We ran r²SCAN+rVV10 on Au3Sn in Pm-3m and found that its volume is 18.7 Å³/atom.
We ran r²SCAN on GeSb3O6 in P2_1 and found that its volume is 16.3 Å³/atom.
When LiBeP in P63mc is calculated with HSE06+D3, the volume is 11.1 Å³/atom. When LiBeP (P4/nmm) is measured, the volume is 13.15 Å³/atom (diffraction).
We ran r²SCAN on Ti9Ge7 in I-42m and found that its volume is 15.8 Å³/atom.
We ran r²SCAN on NiBeSi in P4/nmm and found that its volume is 11.8 Å³/atom.
When WMoS4 in P-6m2 is calculated with HSE06+D3, the volume is 16.7 Å³/atom.
We ran r²SCAN+rVV10 on CuAgAsP3 in P-1 and found that its volume is 18.0 Å³/atom.
When Bi3V3O11 in R-3 is calculated with r²SCAN, the volume is 11.9 Å³/atom.
We ran r²SCANh on Zn3HfTi2N6 in P31m and found that its volume is 11.1 Å³/atom.
When WMo7O24 in R3 is calculated with r²SCAN+U, the volume is 13.4 Å³/atom.
We ran r²SCAN+rVV10 on PtAuTe4 in P-3m1 and found that its volume is 25.4 Å³/atom.
We ran HSE06 on LaSbSiO6 in P2_1/c and found that its volume is 13.7 Å³/atom.